{"compound": "alpha-tin monoxide", "space_group": "P4/nmm", "method": "PBE+D3(BJ)", "softest optical mode frequency at q = 0 (negative if unstable) [cm⁻¹]": 110.2}
{"compound": "ordered BaZr0.5Ti0.5O3", "space_group": "Pmm2", "system": "-0.75% biaxial strain in the (001) plane", "method": "GGA-PBE", "computed minimum direct band gap [eV]": 2.776}
{"compound": "ordered MoS1.5Se0.5", "space_group": "P3m1", "method": "LDA", "volume per atom [A^3/atom]": 17.5}
{"compound": "InScZnO4", "space_group": "R3m", "system": "+0.8% biaxial strain in the (11-20) plane", "method": "PET-OMat-S (machine-learned potential)", "volume per atom [A^3/atom]": 13.2}
{"compound": "BaCdBiF", "space_group": "P4/nmm", "method": "r²SCAN", "softest optical mode frequency at q = 0 (negative if unstable) [cm⁻¹]": 34.96}
{"compound": "InBN2", "space_group": "P-4m2", "method": "PBE0", "computed minimum direct band gap [eV]": 2.574}
{"compound": "BiSb6", "space_group": "C2/m", "method": "SCAN", "mean density of states in a window of roughly ±0.2 eV centred on EF [states/eV per atom]": 0.488}
{"compound": "CO2", "space_group": "R32", "method": "PBEsol+D3(BJ)", "enthalpy of formation [eV atom⁻¹]": -0.94}
{"compound": "CrNbN2", "space_group": "P-6m2", "system": "spins alternating (10-11) planes", "method": "GGA-PBE", "remark": "doubtful: it includes the strain energy of another functional's geometry", "total energy with respect to the ferromagnetically initialized calculation [meV per Cr atom]": -16.95}
{"compound": "rock-salt indium nitride", "method": "r²SCAN", "volume per atom [A^3/atom]": 12.6, "measured": "InN (P63mc): volume = 15.39 Å³/atom (diffraction)"}
{"compound": "cubic CsGeI3", "space_group": "Pm-3m", "method": "r²SCAN", "computed minimum direct band gap [eV]": 0.631, "measured": "CsGeI3 (R3m): band gap = 1.6 eV"}
{"compound": "A15 V3Si", "space_group": "Pm-3n", "system": "-3% biaxial strain in the (111) plane", "method": "r²SCAN", "volume per atom [A^3/atom]": 12.5, "measured": "unstrained V3Si (Pm-3n): volume = 13.30 Å³/atom (diffraction)"}
{"compound": "Ruddlesden–Popper Li2SrNb2O7", "space_group": "I4/mmm", "system": "-1% biaxial strain in the (001) plane", "method": "PET-OMat-S (machine-learned potential)", "volume per atom [A^3/atom]": 12.3, "measured": "unstrained Li2SrNb2O7 (I4/mmm): volume = 11.76 Å³/atom (diffraction)"}
{"compound": "La2ScAlO6", "space_group": "P4/mmm", "system": "at 4.5 GPa", "method": "MACE-MPA-0 (machine-learned potential)", "volume per atom [A^3/atom]": 12.0}
{"compound": "ordered In0.75Ga0.25P", "space_group": "I-43m", "method": "GGA-PBE", "volume per atom [A^3/atom]": 20.8}
{"compound": "InB2P3", "space_group": "P3m1", "method": "GGA-PBE", "crystal density [g/cm³]": 3.914, "⟨dNN⟩ [angstrom]": 2.061, "a-axis length [angstrom]": 3.156, "c [angstrom]": 11.28, "⟨dNN⟩ (In site, 4-fold coordination) [angstrom]": 3.043}
{"compound": "WSe3", "space_group": "P4/nmm", "method": "r²SCAN", "remark": "doubtful", "mean density of states in a window of roughly ±0.2 eV centred on EF [states/eV per atom]": 0.153}
{"compound": "c-zirconia", "method": "GW (G₀W₀@PBE)", "computed minimum direct band gap [eV]": 5.196, "measured": "ZrO2 (monoclinic, P21/c): smallest direct gap = 5.3 eV (electron energy loss spectroscopy)"}
{"compound": "manganese gallium nitride (Mn3GaN)", "space_group": "Pm-3m", "system": "spins ferromagnetic", "method": "GGA-PBEsol", "mean density of states in a window of roughly ±0.4 eV centred on EF [states/eV per atom]": 0.801, "spin polarization near the Fermi level [%]": -16.47, "maximum local spin moment [μB]": 0.983, "measured": "Mn3GaN (cubic, Pm-3m): ordered moment = 2.34 μB (for Mn, 4.2 K)"}
{"compound": "LiPt6Cd", "space_group": "P4/mmm", "method": "PET-OMAD-S (machine-learned potential)", "polycrystalline shear modulus in the Voigt-Reuss-Hill approximation [GPa]": 73.15, "Hill-averaged Young's modulus [GPa]": 195.8, "elastic constant C11 [GPa]": 265.5, "elastic constant C12 [GPa]": 174.6, "elastic constant C13 [GPa]": 168.5, "elastic constant C33 [GPa]": 260.1}
{"compound": "ordered Ta0.5Nb0.5C", "space_group": "R-3m", "system": "+1.5% biaxial strain in the (0001) plane", "method": "GGA-PBE", "computed bandgap [eV]": 0.00}
{"compound": "Ni3Al4", "space_group": "C2/m", "system": "-2.4% biaxial strain in the (100) plane", "method": "GGA-PBEsol", "volume per atom [A^3/atom]": 13.8}
{"compound": "schafarzikite-type CoSb2O4", "method": "r²SCAN", "remark": "doubtful: it includes the strain energy of another functional's geometry", "enthalpy of formation [eV atom⁻¹]": -1.30}
{"compound": "Li2AgAs", "space_group": "Cmcm", "method": "MACE-MPA-0 (machine-learned potential)", "remark": "without LO-TO splitting", "ω_max(Γ) [cm⁻¹]": 362}